{"formula": "MoN2", "sg": "P63/mmc", "xc": "GGA-PBEsol", "atomic volume [A^3/atom]": 9.3}
{"formula": "SnTe (tin(II) telluride)", "sg": "P42/mmc, No. 131", "xc": "mTASK", "remark": "doubtful", "mean magnitude of the group velocity on the Fermi surface [10⁵ m/s]": 6.749}
{"formula": "zinc-blende SiGe", "case": "ε_[110] = +0.75%, uniaxial", "xc": "Tersoff (force field)", "remark": "without LO-TO splitting", "highest Γ-point phonon frequency [cm⁻¹]": 446, "expt.": "Si0.5Ge0.5 (diamond-type random alloy, Fd-3m): highest zone-centre phonon 490 cm⁻¹ (film, 300 K, Raman scattering)"}
{"formula": "Sc2HfCu", "sg": "P4/mmm", "case": "-0.5% uniaxial strain along [001]", "xc": "GGA-PBEsol", "atomic volume [A^3/atom]": 19.3}
{"formula": "intermetallic YZrIr2Al", "sg": "I-4m2, No. 119", "xc": "PET-OMat-S (machine-learned potential)", "lowest zone-center optical phonon frequency (negative if imaginary) [cm⁻¹]": 86.27}
{"formula": "Ag2ZnSnTe4", "sg": "I-4", "case": "+1.5% biaxial strain in the (001) plane", "xc": "evGW0@r²SCAN", "theoretical energy band gap [eV]": 0.79}
{"formula": "cadmium lead tin sulfide CdPbSnS3", "sg": "Pmn21, No. 31", "xc": "r2SCAN meta-GGA", "theoretical energy band gap [eV]": 1.06}
{"formula": "zinc zirconium oxide Zn2ZrO4", "sg": "Pbam, No. 55", "xc": "SevenNet-l3i5 (machine-learned potential)", "atomic volume [A^3/atom]": 12.4}
{"formula": "lead tin zinc telluride Pb2Sn2ZnTe5", "sg": "P3m1, No. 156", "xc": "GGA-PBEsol", "heat of formation [eV atom⁻¹]": -0.31}
{"formula": "Pd8Zn", "sg": "I4/mmm", "xc": "r2SCAN meta-GGA", "heat of formation [eV atom⁻¹]": -0.17}
{"formula": "HgBeGe2P4", "sg": "I-4, No. 82", "xc": "r2SCAN meta-GGA", "heat of formation [eV atom⁻¹]": -0.14}
{"formula": "Zn3TeS2", "sg": "I212121, No. 24", "xc": "rVV10+U", "CBM effective mass [m_0]": 0.12}
{"formula": "intermetallic Y2ZnIn", "sg": "Fm-3m, No. 225", "case": "+1.5% (110) biaxial strain", "xc": "DFT-LDA", "atomic volume [A^3/atom]": 23.5}
{"formula": "Zn3MgSe2Te2", "sg": "P3m1, No. 156", "case": "at a pressure of 4 GPa", "xc": "PBEsol+U+D3(BJ)+SOC", "atomic volume [A^3/atom]": 23.9}
{"formula": "Sb3AlNAs3", "sg": "Cm, No. 8", "xc": "MS-PBEl", "heat of formation [eV atom⁻¹]": 0.16}
{"formula": "intermetallic Mo2PtRh", "sg": "Pmm2, No. 25", "xc": "BEEF-vdW", "density of states within about 0.2 eV of the Fermi energy [states/eV per atom]": 0.634, "mean magnitude of the group velocity on the Fermi surface [10⁵ m/s]": 4.895}
{"formula": "Bi3Y3La3Te2Se", "sg": "Cm, No. 8", "case": "at a pressure of 2 GPa", "xc": "GGA-PBEsol", "atomic volume [A^3/atom]": 29.7}
{"formula": "intermetallic Ta2Ru6Al3Zn", "sg": "I4mm, No. 107", "xc": "MACE-MPA-0 (machine-learned potential)", "heat of formation [eV atom⁻¹]": -0.55}
{"formula": "ZrSi5N8", "sg": "F-43m, No. 216", "xc": "GGA-PBEsol", "longitudinal wave velocity of the polycrystalline aggregate [km/s]": 10.08, "polycrystalline transverse sound velocity [km/s]": 5.540, "Debye temperature from elastic constants [K]": 877.9}
{"formula": "CrP2 (chromium diphosphide)", "sg": "P-6m2, No. 187", "xc": "GGA-PBEsol", "atomic volume [A^3/atom]": 13.9}
{"formula": "Ga2Al4N3P3", "sg": "Cm, No. 8", "xc": "BEEF-vdW", "enthalpy of mixing ΔH_mix from the R3m end members Al2NP and Ga2NP [meV per atom]": -2.594}
{"formula": "intermetallic Ta5V", "sg": "Cmmm, No. 65", "case": "+1.5% (010) biaxial strain", "xc": "r²SCAN+SOC", "density of states within about 0.2 eV of the Fermi energy [states/eV per atom]": 1.418}
{"formula": "Zn2TeSe", "sg": "Cm, No. 8", "case": "+2.4% (001) biaxial strain, out-of-plane dimension fixed", "xc": "GGA-PBEsol", "remark": "doubtful", "static dielectric constant ε_0": 10.2}
{"formula": "intermetallic Li2PdAl", "sg": "F-43m, No. 216", "xc": "GGA-PBEsol", "density of states within about 0.2 eV of the Fermi energy [states/eV per atom]": 0.368, "mean magnitude of the group velocity on the Fermi surface [10⁵ m/s]": 8.445, "G_Hill [GPa]": 33.76, "modulus of elasticity (Hill average) [GPa]": 88.08, "elastic modulus C11 [GPa]": 97.07, "elastic modulus C12 [GPa]": 64.08}
{"formula": "intermetallic Sc2AgSn", "sg": "Fm-3m, No. 225", "xc": "rev-vdW-DF2", "atomic volume [A^3/atom]": 21.3}
{"formula": "intermetallic LiRhPdZn", "sg": "F-43m, No. 216", "xc": "PET-OMAD-S (machine-learned potential)", "lowest zone-center optical phonon frequency (negative if imaginary) [cm⁻¹]": 156.7}
{"formula": "intermetallic Pd2PtAu", "sg": "P4/mmm, No. 123", "xc": "DFT-LDA", "density of states within about 0.2 eV of the Fermi energy [states/eV per atom]": 1.524, "mean magnitude of the group velocity on the Fermi surface [10⁵ m/s]": 2.705}
{"formula": "rubidium lithium calcium selenide RbLiCaSe2", "sg": "I-4m2, No. 119", "xc": "GGA-PBEsol", "lowest zone-center optical phonon frequency (negative if imaginary) [cm⁻¹]": 30.70, "relative permittivity ε_r (electronic contribution, averaged over directions)": 4.059, "orientationally averaged refractive index in the long-wavelength limit": 2.015, "signed birefringence (n_ε − n_ω)": -0.077}
{"formula": "SnZn2SiAsP3", "sg": "P1, No. 1", "xc": "DFT-LDA", "remark": "doubtful: it includes the strain energy of another functional's geometry", "heat of formation [eV atom⁻¹]": -0.22}
{"formula": "Pt7Ag", "sg": "Fm-3m", "xc": "r2SCAN meta-GGA", "theoretical energy band gap [eV]": 0.00}
{"formula": "PrSeF", "sg": "P4/nmm, No. 129", "xc": "GGA-PBEsol", "theoretical energy band gap [eV]": 0.00}
{"formula": "SnSi6C", "sg": "Cm", "xc": "r²SCAN+SOC", "atomic volume [A^3/atom]": 18.5}